{"formula": "orthorhombic PdGe", "xc": "r²SCAN", "DOS within ~0.4 eV of E_F [states/eV per atom]": 0.269}
{"formula": "FeCoO2", "sg": "P3m1", "xc": "GGA-PBEsol", "DOS within ~0.4 eV of E_F [states/eV per atom]": 0.969, "spin polarization P close to the Fermi level [%]": -78.74, "largest atomic spin magnetic moment [μ_B]": 3.485}
{"formula": "GeSi6C6Sn", "sg": "R3m", "xc": "DFT-LDA", "DOS within ~0.4 eV of E_F [states/eV per atom]": 0.127}
{"formula": "Mo2WNbS8", "sg": "Pmm2", "case": "-3% biaxial strain in the (010) plane, other dimensions held", "xc": "PBE+D3(BJ)", "DOS within ~0.4 eV of E_F [states/eV per atom]": 0.242, "E_strained − E_unstrained [meV per atom]": 29.50, "average in-plane stress (tensile positive) [GPa]": -9.457}
{"formula": "Nb4Ti4C5", "sg": "Cm", "case": "+3.6% biaxial strain in the (001) plane", "xc": "GGA-PBE", "DOS within ~0.4 eV of E_F [states/eV per atom]": 0.487, "E_strained − E_unstrained [meV per atom]": 34.33, "average in-plane stress (tensile positive) [GPa]": 11.38}
{"formula": "PdSe2", "sg": "Pa-3", "case": "-1% biaxial strain in the (111) plane", "xc": "GGA-PBEsol", "DOS within ~0.4 eV of E_F [states/eV per atom]": 0.559}
{"formula": "CuAl2-type CrSb2", "case": "spins ferromagnetic", "lab value": "CrSb2 (marcasite, Pnnm): ordered moment = 1.94 μB (for Cr, neutron diffraction)", "xc": "revTPSS", "DOS within ~0.4 eV of E_F [states/eV per atom]": 0.662, "spin polarization P close to the Fermi level [%]": 20.90, "largest atomic spin magnetic moment [μ_B]": 2.348}
{"formula": "AlCoCu2", "sg": "P-3m1", "case": "+1.5% uniaxial strain along [0001]", "xc": "GGA-PBE", "DOS within ~0.4 eV of E_F [states/eV per atom]": 0.685, "largest atomic spin magnetic moment [μ_B]": 1.723, "E_strained − E_unstrained [meV per atom]": 1.814, "uniaxial stress σ (positive in tension) [GPa]": 3.176}